Simulation summary

Compound & Space group & experiment & Method & Compression modulus [GPa] \\
\hline
Mo7ReSi16 & P4/mmm & - & PBEsol & 223 \\
WReB2 & I41md & - & r2SCAN & 368 \\
Mn6Si2B & P-62m & - & r2SCAN & 136 \\
Sr2RhGa & R3m & - & r2SCAN+rVV10 & 30 \\
CsRb2AuPb3Sn & Pmn21 & - & r2SCAN+rVV10 & 16 \\
Cu4Ti3S6 & P21/m & - & r2SCAN & 98 \\
Cs12GaGe4NbS18 & Cm & - & r2SCAN+rVV10 & 18 \\
Hf6FeTe2 & P-62m & - & r2SCAN & 128 \\
Mn3FeNiSi5 & P212121 & - & r2SCAN & 186 \\
MnB2 (manganese diboride) & R-3m & MnB2 (P6/mmm): bulk modulus = 169.9 GPa (powder, X-ray diffraction in a diamond anvil cell) & r2SCAN & 185 \\
Ti2ReAl & Cmcm & - & r2SCAN & 180 \\
calcite-type cobalt(II) carbonate & - & bulk modulus = 125 GPa (calcite structure, powder, 300 K, high-pressure energy-dispersive XRD) & r2SCAN & 136 \\